Computed values

HSE06, on the structure from r2SCAN+U, of the electrons alone, at long wavelengths predicts that ZnMnFe4O8 (F-43m) has an optical birefringence of 0.000 and an index of refraction of 2.245. r2SCAN meta-GGA predicts that melilite-type dicalcium magnesium disilicate has a mass per unit volume of 2.97 g cm⁻³, an E_compound − E_competing phases of 21 meV atom⁻¹ and a cohesive energy per atom of 6.15 eV/atom. Experiment gives it a density of 2.92 g/cm³ (akermanite). r2SCAN meta-GGA predicts that rhombohedral Hf₅N₃Zn₂ (R3̄m, No. 166) has a ΔH_f of -1.22 eV/atom. r2SCAN+U gives cubic Mg₃O₄V (Pm3̄m, No. 221) a modulus of rigidity of 128 GPa and a Young's modulus E of 307 GPa. r2SCAN meta-GGA gives tetragonal GeS₄Sc₅ (I4/m, No. 87) a lowest principal value of ρ_e-ph at 300 K from r2SCAN with any correction for spin-orbit interaction of 23.41 μΩ cm. G0W0@PBEsol predicts that monoclinic Cd₃Mg₆Tl (P2₁/m, No. 11) (start: PBEsol) has an electron lifetime at 2 eV (G0W0 on PBEsol) of 9.1 fs, an electron inelastic mean free path at 2 eV (G0W0 on top of PBEsol) of 8.4 nm, a hole lifetime at 2 eV (G0W0 on PBEsol) of 7.6 fs, an inelastic mean free path λ_h for holes at 2 eV from one-shot GW with a PBEsol starting point of 6.4 nm and an electron inelastic mean free path at 5 eV (G0W0 on top of PBEsol) of 1.6 nm. r2SCAN+rVV10 predicts that monoclinic BaCu₂Sn₂ (C2/m, No. 12) has a calculated VBM–CBM gap of 0.00 eV. PBE0 gives tetragonal Ba₃Mo₂O₇ (I4/mmm, No. 139) a calculated direct gap E_g^dir of 2.25 eV, a calculated band gap including spin-orbit coupling of 2.19 eV, a mass per unit volume of 6.71 g cm⁻³ and an E_compound − E_competing phases of -20 meV atom⁻¹. r2SCAN meta-GGA predicts that Mg3ZnO4 (I4/mmm) has a compression modulus of 175 GPa. r2SCAN meta-GGA predicts that monoclinic C₄Nb₄Ta (C2/m, No. 12) has a total magnetic moment per atom of 0.00 μB per atom. r2SCAN with the gap of HSE06, with independent particles predicts that orthorhombic CaSc₂O₄ (calcium scandium oxide) (Pnma, No. 62) has an imaginary part of the film's refractive index at 193 nm of 0.22 and a film n at 193 nm of 2.81. HSE06 hybrid DFT gives AgCrSe2 (R3m) a calculated direct gap E_g^dir of 1.93 eV. Measurements on AgCrSe2 (R3m) find a smallest direct gap of 0.84 eV (film, 100 nm, optical absorption edge).